barium zinc fluoride (Cmc21)
functional: LAK
heat of formation: -3.5 eV atom⁻¹

CaCl2-type calcium dibromide
functional: r2SCAN+D4
volume per atom: 32 Å³ per atom
experiment: volume = 32.74 Å³/atom (diffraction)